DFT results

formula & symmetry & case & functional & remark & result & measured \\
\hline
HfZrH4 & Imma & - & r2SCAN & doubtful: the cells may differ in a second way, such as a distortion that only some of them made, so their differences needn't come from the stated change & formation energy -0.59 eV per atom & - \\
Ir2Pd & I4/mmm & -3% uniaxial strain along [001] & PBE & - & lowest optical phonon at the zone centre (negative if imaginary) 130.5 cm⁻¹ & - \\
Cs2YAsSe & P-6m2 & +0.8% uniaxial strain along [11-20] & PBE & - & energy relative to the unstrained cell 0.004 meV/atom; uniaxial stress, positive in tension 0.025 GPa & - \\
Sn2S3Se & P-6m2 & - & PBE+D3(BJ) & - & density of states within about 0.4 eV of the Fermi level 0.349 states/eV per atom & - \\
2H-WSSe & P63mc & -1% biaxial strain in the (0001) plane & LDA & - & theoretical smallest direct gap 1.761 eV & WSSe (alloy, P63/mmc): optical gap = 1.77 eV (1 layer, micro-photoluminescence peak) \\
SnGeO2 & Cm & - & SevenNet-0 (machine-learned potential) & doubtful: it includes the strain energy of another functional's geometry & formation energy -1.14 eV per atom & - \\
MnFe6Pt2Pd & P4mm & - & PBEsol & - & lattice constant a 2.706 Å; lattice constant c 16.82 Å; density 11.95 g/cm³; mean distance to the nearest neighbour 2.522 Å; shortest distance from Mn to its first shell of neighbours 2.393 Å; longest distance from Mn to its first shell of neighbours 2.397 Å & - \\
NbMnC & Pnc2 & +3.6% uniaxial strain along [001] & PBEsol & - & longest distance from C to its first shell of neighbours 2.143 Å; mean transverse strain -0.829 % & - \\